compound; space group; case; experiment; method; remark; result
AlZr2Sn; No. 139; -; -; r²SCAN-L; -; calculated energy gap 0.0 eV
cesium dichlorobromide; No. 166; -; -; HISS; -; volume per atom 34 Å^3/atom
AlSiS; No. 166; -; -; r²SCAN+D3(BJ); -; "lowest zone-center optical phonon frequency (negative if imaginary) 78.13 cm^-1; κl,avg (300 K) 30.46 W m-1 K-1; lattice contribution to the thermal conductivity normal to the c axis at 300 K 43.89 W m-1 K-1; lattice contribution to the c-axis thermal conductivity at 300 K 3.597 W m-1 K-1; average lattice thermal conductivity of the isotopically pure crystal at 300 K 31.15 W m-1 K-1"
KZnP; No. 187; -; -; PBEsol on HSE06 bands + spin-orbit coupling; -; "300 K electron mobility averaged over x, y and z 244.9 cm2/V·s; electron mobility (⊥ c, 300 K) 287.5 cm2/V·s; electron mobility parallel to c at 300 K 159.8 cm2/V·s; 300 K hole mobility μp, avg. over crystal directions 51.84 cm2/V·s; μh,ab (300 K) 75.57 cm2/V·s; mobility of holes in the c direction at 300 K 4.366 cm2/V·s"
In2Al2AsBi3; No. 160; -; -; PET-MAD-S 1.6 (machine-learned potential); "metallic, and in good metals electrons carry most of the heat; the lattice part leaves out scattering by electrons, so may be too high"; "lowest zone-center optical phonon frequency (negative if imaginary) 27.13 cm^-1; κl,avg (300 K) 7.433 W m-1 K-1; lattice contribution to the thermal conductivity normal to the c axis at 300 K 8.938 W m-1 K-1; lattice contribution to the c-axis thermal conductivity at 300 K 4.423 W m-1 K-1; average lattice thermal conductivity of the isotopically pure crystal at 300 K 7.435 W m-1 K-1"
Mg2ZnO3; I4/mmm; -; -; DFT-r2SCAN; -; volume per atom 9 Å^3/atom
Ag2Ga2TeS3; No. 5; -; -; AM05; doubtful: it includes the strain energy of another functional's geometry; E_form -0.4 eV atom⁻¹
RuPtCuAl3; No. 38; -; -; DFT-PBEsol; -; compression modulus 165 GPa
MgCd3SeTe3; No. 38; -; -; DFT-PBEsol; -; CBM effective mass 0.07 mₑ
Si2CN4; No. 41; shear strain of +0.75% between the [001] and [100] directions; -; G0W0+BSE; -; "binding energy of the lowest Q = 0 exciton 1.554 eV; refractive index at λ = 589 nm from the Bethe–Salpeter equation 1.850"
Hf8Rh2AgAu; No. 139; biaxially strained by -2% in the (110) plane; -; DFT-PBEsol; -; "electronic density of states near the Fermi level (within about 0.4 eV) 0.604 states/eV per atom; energy relative to the unstrained structure 10.31 meV per atom; direction-averaged in-plane stress σip (positive for tension) -4.323 GPa"
MnCu; No. 123; -; -; optB88-vdW; -; calculated energy gap 0.0 eV
CaIr2SiP; No. 107; -; -; DFT-PBEsol; -; E_form -0.9 eV atom⁻¹
V4WRu; No. 65; -; -; BEEF-vdW; -; electronic density of states near the Fermi level (within about 0.2 eV) 0.536 states/eV per atom
B7NP6; No. 119; -; -; DFT (LDA); doubtful: it includes the strain energy of another functional's geometry; E_form -0.4 eV atom⁻¹
YAlTe2; No. 6; -; -; MS-PBEl; -; E_form -1.0 eV atom⁻¹
BaSrAsI; R3m; +1.6% biaxial strain in the (11-20) plane, other dimensions held; -; DFT-r2SCAN; -; lowest zone-center optical phonon frequency (negative if imaginary) 47.68 cm^-1
Li2BaTe2; No. 139; -; -; PBEsol+D3; -; calculated Eg^dir 1.183 eV
Au2AgZn; P4/mmm; -; -; DFT-r2SCAN; -; "mass density 14.27 g/cm3; average nearest-neighbor distance 2.756 Å; lattice parameter along the a axis 2.987 Å; unit-cell edge length c 7.399 Å; Au-site bond length averaged over the 13 nearest neighbours 2.907 Å"
GaAl2PSb2; No. 44; -; -; DFT-HSE06; -; calculated Eg^dir 1.279 eV
2H-WSe2; P63/mmc; +3% shear strain between [11-20] and [0001]; unstrained WSe2 (P63/mmc): smallest direct gap = 1.62 eV (300 K, piezoreflectance); optB88-vdW; -; calculated Eg^dir 1.442 eV
Cs2PbI2At2; I4/mmm; at 1.5 GPa; -; HISS; -; calculated energy gap 2.2 eV
BaScGeF; No. 129; -; -; DFT-r2SCAN; -; E_form -2.1 eV atom⁻¹
In2Ga2SbAs3; No. 160; -; -; DFT-PBEsol; -; "elastic constant C44 26.53 GPa; Poisson's ratio from the Hill-averaged bulk and shear moduli 0.277; empirically estimated Vickers hardness 4.488 GPa; speed of sound (longitudinal, polycrystalline) 4.175 km/s; vt (polycrystal) 2.320 km/s; elastic Debye temperature θD 256.7 K"
thallium(I) fluoride; No. 129; -; -; DD-PBE0+SOC; -; calculated Eg^dir 4.193 eV
B3PAsSb; P3m1; at 8 GPa; -; DFT-HSE06; -; calculated Eg^dir 2.560 eV
CuAu-type InCuS2; -; -; InCuS2 (roquesite, I-42d): hole mass = 1.3 m_e (Hall effect); MS1; doubtful: the gap is so narrow that the bands may be inverted; reciprocal of the direction-averaged inverse hole effective mass 0.192 mₑ
TaMoRu3Ir3; P-6m2; -; -; PET-OMAD-S (machine-learned potential); -; lowest zone-center optical phonon frequency (negative if imaginary) 107.2 cm^-1
Ge3Si5; R3m; -1.6% uniaxial strain along [0001]; -; GFN1-xTB (tight binding); -; volume per atom 23 Å^3/atom
tungsten oxytetrachloride; No. 2; -; -; rVV10; without LO-TO splitting; maximum zone-center phonon frequency (no LO-TO splitting) 991 cm^-1
Rb2LiIrI2Br4; C2/m; -; -; DFT-HSE06; doubtful: it includes the strain energy of another functional's geometry; alloy formation enthalpy from the P-3m1 parent compounds Rb2LiIrBr6 and Rb2LiIrI6 -0.878 meV per atom
chalcopyrite silver gallium telluride; -; -; volume = 29.51 Å³/atom (diffraction); PET-OMAD-S (machine-learned potential); -; volume per atom 30 Å^3/atom